DFT (PBE) gives Al$_5$Co$_2$MnPtNi (space group Pm, no. 6) (in the Fe$_5$Co$_2$MnPtNi lattice) a net magnetic moment of 0.11 μB per atom. DFT (LDA) gives MnSe (space group I$\bar{4}$m2, no. 119) (biaxially strained by +2% in the (110) plane) a lattice constant a of 3.954 Å, a lattice constant c of 5.547 Å, a density of 5.134 g/cm³, a mean distance to the nearest neighbour of 2.415 Å, a shortest distance from Se to its first shell of neighbours of 2.415 Å and a longest distance from Se to its first shell of neighbours of 2.415 Å. Experimentally, unstrained MnSe (Fm-3m) has a density of 5.55 g/cm³ (288 K). DFT (LDA) predicts that CdGeO$_2$Cl$_2$ (space group Pmm2, no. 25) has a formation energy of -1.29 eV per atom. WC predicts that antiperovskite MnFe$_3$N (-1% uniaxial strain parallel to [110]) has a density of states within about 0.2 eV of the Fermi level of 1.433 states/eV per atom, a spin polarisation near the Fermi level of -14.80 % and a largest spin moment on one atom of 3.420 μB. DFT (PBE) gives LuNiGa (space group Pnma, no. 62) a lattice constant a of 6.674 Å, a lattice constant b of 4.221 Å and a lattice constant c of 7.298 Å. DFT (r2SCAN) gives Mn$_2$CoNi (space group Pmmm, no. 47) a net magnetic moment of 0.34 μB per atom. DFT (r2SCAN) predicts that TaNb$_5$CN$_5$ (space group P3m1, no. 156) has a density of states within about 0.4 eV of the Fermi level of 0.423 states/eV per atom. DFT (PBEsol) gives Pb$_2$TiSnO$_6$ (space group P4/mmm, no. 123) (under an applied pressure of 15 GPa) a lattice constant a of 3.913 Å, a lattice constant c of 7.784 Å, a density of 9.434 g/cm³, a mean distance to the nearest neighbour of 2.084 Å, a shortest distance from Ti to its first shell of neighbours of 1.878 Å and a longest distance from Ti to its first shell of neighbours of 1.956 Å. PET-OMat-S (machine-learned potential) gives BaCoOSe (space group Cmcm) (remark: without LO-TO splitting) a highest zone-center phonon frequency of 602 cm⁻¹. DFT (PBEsol) gives ordered Ru$_2$Sb$_{0.5}$P$_{0.5}$ (space group P4mm, no. 99) a volume of 15.0 Å³ per atom. DFT (PBE) predicts that La2ScAlO6 (space group R-3) (remark: doubtful: it includes the strain energy of another functional's geometry) has a formation energy of -3.34 eV per atom. GW (G0W0@PBEsol) predicts that lonsdaleite (C) (space group P6$_3$/mmc, no. 194) (under an applied pressure of 8 GPa) has a theoretical smallest direct gap of 6.673 eV. When C (diamond, Fd-3m) at ambient pressure is measured, the smallest direct gap is 7.3 eV (Γ25'v to Γ15c). vdW-DF2 gives Ag3SI (space group Pm-3m) a formation energy of -0.31 eV per atom. DFT (LDA) gives Ge$_2$SiC (space group P3m1, no. 156) (under an applied pressure of 4 GPa) a density of states within about 0.2 eV of the Fermi level of 0.276 states/eV per atom. DFT (r2SCAN) predicts that orthorhombic YCrO$_3$ (biaxially strained by +2% in the (100) plane) (remark: not the ground state) has a longest distance from Y to its first shell of neighbours of 2.732 Å and a strain normal to the (100) plane of -1.756 %. DFT (PBEsol) gives δ-MoN (space group P63mc) a volume of 9.8 Å³ per atom. Experiment gives MoN (P63mc) a volume of 10.01 Å³/atom (diffraction). DFT (r2SCAN) gives Mg2GeZnS4 (space group P4mm) (+4.5% shear strain between [100] and [001]) (remark: doubtful: the cells may differ in a second way, such as a distortion that only some of them made, so their differences needn't come from the stated change) a density of states within about 0.2 eV of the Fermi level of 0.024 states/eV per atom and an energy relative to the unstrained cell of 3.265 meV/atom. HSE06@PBE predicts that SrSn$_3$O$_4$ (space group Cm, no. 8) (in the BaSn$_3$O$_4$ lattice) has a theoretical band gap of 1.30 eV. PET-OMat-S (machine-learned potential) gives Nb$_4$TiCN$_4$ (space group R3m, no. 160) a volume of 10.9 Å³ per atom. r²SCANh predicts that rock-salt BN has a theoretical band gap of 1.77 eV. Measurements on BN (phase not stated) find a band gap of 6.4 eV (300 K, indirect). DFT (PBE) gives Pd$_2$Ge (space group P6$_3$/mmc, no. 194) (under an applied pressure of 6 GPa) a volume of 14.8 Å³ per atom. PW91 predicts that rutile TiO$_2$ has a volume of 10.6 Å³ per atom. Experimentally, it has a volume of 10.39 Å³/atom (300 K, diffraction). DFT (PBE) predicts that GeSnO4 (space group Cmmm) has a shear modulus (Hill average) of 86.23 GPa and a Young's modulus (Hill average) of 221.3 GPa. DFT (LDA) predicts that TeSiO$_4$ (space group Cmmm, no. 65) has a theoretical band gap of 0.22 eV. optB88-vdW gives VMo$_3$S$_8$ (space group Imm2, no. 44) a theoretical band gap of 0.00 eV. DFT (PBE) gives osbornite (TiN) (under an applied pressure of 3 GPa) (remark: without LO-TO splitting) a highest zone-center phonon frequency of 518 cm⁻¹. PBE+D3 predicts that trigonal Te (space group P3121) has a volume of 33.4 Å³ per atom. Experimentally, it has a volume of 34.00 Å³/atom (diffraction). DFT (PBEsol) predicts that ordered Si$_{0.5}$Ge$_{0.5}$ (space group Pm, no. 6) has a lattice constant a of 6.779 Å, a lattice constant b of 3.924 Å, a lattice constant c of 6.780 Å, a density of 3.931 g/cm³, a mean distance to the nearest neighbour of 2.379 Å and a β of the conventional cell of 109.4 °. mBJ gives ZnHgSeTe (space group R3m, no. 160) a hole mass (harmonic mean over directions) of 0.182 m_e. BLYP gives Mo$_3$AlC$_2$ (space group P6$_3$/mmc, no. 194) (remark: doubtful: it includes the strain energy of another functional's geometry) a formation energy of -0.06 eV per atom. DFT (PBEsol) predicts that GeSi3O8 (space group C2/m) (+1% biaxial strain in the (100) plane) has a longest distance from O to its first shell of neighbours of 1.901 Å and a strain normal to the (100) plane of -0.942 %. DFT (PBE) predicts that sellaite (MgF$_2$) has a volume of 11.3 Å³ per atom. In experiments on it, the volume is 10.73 Å³/atom (diffraction).